## Na2Au2TeSe (Amm2)
DFT-PBE results
density: 6.829 g/cc
average distance from each atom to its closest neighbor: 2.789 Å
lattice parameter along the a axis: 8.537 Å
unit cell dimension b: 4.656 Å
unit-cell parameter c: 7.910 Å
average Na-site bond length (2 nearest neighbors): 3.215 Å

## Na₂LiScF₆ (Fm3̄m)
DFT-PBEsol results
density: 2.843 g/cc
average distance from each atom to its closest neighbor: 2.136 Å
lattice parameter along the a axis: 7.910 Å
average Li-site bond length (6 nearest neighbors): 1.968 Å

## SnCd2SeTe2 (P-3m1)
DFT-r2SCAN results
density: 6.785 g/cc
average distance from each atom to its closest neighbor: 2.991 Å
lattice parameter along the a axis: 4.280 Å
unit-cell parameter c: 10.46 Å
average Cd-site bond length (6 nearest neighbors): 2.977 Å

## Al3NSb2 (P3m1)
DFT-r2SCAN results
density: 4.161 g/cc
average distance from each atom to its closest neighbor: 2.292 Å
lattice parameter along the a axis: 3.961 Å
unit-cell parameter c: 9.940 Å
average Sb-site bond length (4 nearest neighbors): 2.591 Å

## zinc-blende AlAs (F4̄3m), under biaxial strain of +0.75% in the (001) plane
DFT-PBEsol results
density: 3.665 g/cc
average distance from each atom to its closest neighbor: 2.466 Å
d_min(Al–first shell): 2.466 Å
maximum distance from Al to its first-shell neighbors: 2.466 Å
strain component in the direction normal to (001): -0.766 %
expt.: unstrained AlAs (cubic, F-43m): density 3.76 g/cm³ (300 K)

## Sc₃Al₂BN₆ (Cm)
DFT-PBEsol results
density: 3.296 g/cc
average distance from each atom to its closest neighbor: 1.833 Å
lattice parameter along the a axis: 11.52 Å
unit cell dimension b: 3.304 Å
unit-cell parameter c: 7.634 Å
conventional unit cell angle β: 100.3 deg

## Sc₂Ga₂YN₅ (I4̄m2)
DFT-PBEsol results
density: 4.723 g/cc
average distance from each atom to its closest neighbor: 2.050 Å
lattice parameter along the a axis: 3.377 Å
unit-cell parameter c: 23.94 Å
average Y-site bond length (4 nearest neighbors): 2.218 Å

## NaHfAl₄ (Pm)
DFT-PBEsol results
density: 4.572 g/cc
average distance from each atom to its closest neighbor: 2.819 Å
lattice parameter along the a axis: 5.096 Å
unit cell dimension b: 2.934 Å
unit-cell parameter c: 7.696 Å
conventional unit cell angle β: 102.5 deg

## Mg₃CdNi₂Te₆ (Pm)
DFT-PBE results
density: 4.796 g/cc
average distance from each atom to its closest neighbor: 2.670 Å
lattice parameter along the a axis: 7.689 Å
unit cell dimension b: 4.429 Å
unit-cell parameter c: 10.86 Å
conventional unit cell angle β: 90.12 deg

## MgCNi₃ (Pm3̄m), under biaxial strain of -1.6% in the (001) plane
DFT-PBEsol results
density: 6.706 g/cc
average distance from each atom to its closest neighbor: 2.021 Å
d_min(Ni–first shell): 1.857 Å
maximum distance from Ni to its first-shell neighbors: 1.907 Å
strain component in the direction normal to (001): 1.066 %

## Ba₂CrVS₆ (P3̄m1)
DFT-PBEsol results
density: 4.505 g/cc
average distance from each atom to its closest neighbor: 2.532 Å
lattice parameter along the a axis: 6.602 Å
unit-cell parameter c: 5.565 Å
average Cr-site bond length (6 nearest neighbors): 2.338 Å

## δ-WN (P-6m2)
DFT-PBE results
density: 15.83 g/cc
average distance from each atom to its closest neighbor: 2.205 Å
lattice parameter along the a axis: 2.871 Å
unit-cell parameter c: 2.907 Å
average W-site bond length (6 nearest neighbors): 2.205 Å
expt.: density 15940 kg/m³ (hexagonal), a = 2.893, c = 2.826 Å (hexagonal, WC type (Bh), possibly oxygen-containing)

## In₃P₂As (C222)
DFT-PBE results
density: 4.885 g/cc
average distance from each atom to its closest neighbor: 2.594 Å
lattice parameter along the a axis: 6.021 Å
unit cell dimension b: 18.05 Å
unit-cell parameter c: 6.023 Å

## HfPt₂Te₆ (C2/m)
PBE+D3(BJ) results
density: 9.311 g/cc
average distance from each atom to its closest neighbor: 2.735 Å
lattice parameter along the a axis: 20.13 Å
unit cell dimension b: 4.010 Å
unit-cell parameter c: 5.898 Å
conventional unit cell angle β: 91.32 deg

## Zr₂VN₃ (P3̄m1)
DFT-PBE results
remark: doubtful
density: 6.922 g/cc
average distance from each atom to its closest neighbor: 2.204 Å
lattice parameter along the a axis: 3.171 Å
unit-cell parameter c: 7.585 Å
average V-site bond length (6 nearest neighbors): 2.151 Å

## Sr2ZrHfO6 (P4/mmm)
DFT (LDA) results
density: 6.596 g/cc
average distance from each atom to its closest neighbor: 2.206 Å
lattice parameter along the a axis: 5.775 Å
unit-cell parameter c: 4.083 Å
average Hf-site bond length (6 nearest neighbors): 2.035 Å

## Cu₂In₂Bi (P3m1)
DFT-PBE results
density: 8.510 g/cc
average distance from each atom to its closest neighbor: 2.774 Å
lattice parameter along the a axis: 4.517 Å
unit-cell parameter c: 12.49 Å
mean first-shell distance ⟨R⟩ for the Cu site: 2.901 Å

## CsLiNb₂O₆ (R32)
DFT-PBEsol results
density: 5.392 g/cc
average distance from each atom to its closest neighbor: 2.171 Å
lattice parameter along the a axis: 5.683 Å
unit-cell parameter c: 13.93 Å
average Cs-site bond length (12 nearest neighbors): 2.842 Å

## Zr₂Ti₃N₅ (I4/mmm)
DFT-r2SCAN results
density: 6.150 g/cc
average distance from each atom to its closest neighbor: 2.144 Å
lattice parameter along the a axis: 3.115 Å
unit-cell parameter c: 22.04 Å
average Zr-site bond length (6 nearest neighbors): 2.213 Å

## Ca₂TiSiO₆ (P4/mmm), P4/mmm ordering, 33% unlike pairs
DFT-PBEsol results
density: 4.070 g/cc
average distance from each atom to its closest neighbor: 1.962 Å

## ScAlO₃ perovskite
DFT-PBEsol results
density: 4.297 g/cc
average distance from each atom to its closest neighbor: 1.926 Å
lattice parameter along the a axis: 5.224 Å
unit cell dimension b: 7.214 Å
unit-cell parameter c: 4.920 Å
minimum nearest-neighbour distance for Al: 1.885 Å
expt.: density 4.28 g/cm³ (perovskite), a = 5.231, b = 7.2, c = 4.936 Å (293 K, diffraction, on the paper's own axes)

## PbRhPAs (P3m1)
DFT-r2SCAN results
density: 7.118 g/cc
average distance from each atom to its closest neighbor: 2.420 Å
lattice parameter along the a axis: 3.704 Å
unit-cell parameter c: 8.167 Å
average Rh-site bond length (4 nearest neighbors): 2.280 Å

## TlInS2 (R-3m)
DFT-r2SCAN results
density: 6.559 g/cc
average distance from each atom to its closest neighbor: 2.795 Å
lattice parameter along the a axis: 3.872 Å
unit-cell parameter c: 22.43 Å
average In-site bond length (6 nearest neighbors): 2.657 Å
expt.: a = 3.83, c = 22.23 Å (α-NaFeO2 type, normal conditions, quenched high-pressure phase)

## YScO₃ (P3m1)
DFT-PBEsol results
density: 4.989 g/cc
average distance from each atom to its closest neighbor: 2.153 Å
lattice parameter along the a axis: 3.513 Å
unit-cell parameter c: 5.662 Å
average Y-site bond length (6 nearest neighbors): 2.290 Å
expt.: YScO3 (perovskite, Pnma): density 4.931 g/cm³ (from unit-cell volume)

## NaCl (P6₃/mmc), starting from the wurtzite structure
DFT-PBE results
density: 1.742 g/cc
average distance from each atom to its closest neighbor: 2.755 Å
lattice parameter along the a axis: 4.772 Å
unit-cell parameter c: 5.648 Å
minimum nearest-neighbour distance for Na: 2.755 Å
expt.: NaCl (rock salt, Fm-3m): density 2.17 g/cm³

## Pb2ZrNbO6 (Pmm2)
DFT-PBEsol results
density: 8.318 g/cc
average distance from each atom to its closest neighbor: 2.106 Å
lattice parameter along the a axis: 4.108 Å
unit cell dimension b: 8.161 Å
unit-cell parameter c: 4.136 Å
average Nb-site bond length (5 nearest neighbors): 2.014 Å

## Ga₄AsPN₂ (P4̄2m)
DFT-PBEsol results
density: 5.396 g/cc
average distance from each atom to its closest neighbor: 2.117 Å
lattice parameter along the a axis: 5.034 Å
unit-cell parameter c: 5.014 Å
average Ga-site bond length (4 nearest neighbors): 2.186 Å

## AgCl (I4₁/amd)
DFT-PBEsol results
density: 5.088 g/cc
lattice parameter along the a axis: 6.256 Å
expt.: AgCl (Fm-3m): density 5.56 g/cm³ (single crystal, 293 K)

## ZrSi₃C₂Ge₂ (R3m)
rev-vdW-DF2 results
density: 4.714 g/cc
average distance from each atom to its closest neighbor: 2.163 Å
lattice parameter along the a axis: 3.085 Å
unit-cell parameter c: 44.21 Å
mean first-shell distance ⟨R⟩ for the Zr site: 2.222 Å

## Co₂Ru₃Al₅ (Cmmm)
DFT-PBEsol results
density: 7.390 g/cc
average distance from each atom to its closest neighbor: 2.489 Å
lattice parameter along the a axis: 4.131 Å
unit cell dimension b: 20.61 Å
unit-cell parameter c: 2.935 Å
average Ru-site bond length (8 nearest neighbors): 2.548 Å

## MgAgAs-type ErNiSb
DFT-PBEsol results
density: 9.427 g/cc
average distance from each atom to its closest neighbor: 2.709 Å
lattice parameter along the a axis: 6.257 Å
average Er-site bond length (4 nearest neighbors): 2.709 Å
expt.: a = 6.267 Å (polycrystal, powder X-ray diffraction)

## AuIn (P4/mmm), optimized from a Cmmm geometry
DFT-PBE results
density: 12.13 g/cc
average distance from each atom to its closest neighbor: 3.009 Å
lattice parameter along the a axis: 3.767 Å
unit-cell parameter c: 3.009 Å
minimum nearest-neighbour distance for Au: 3.009 Å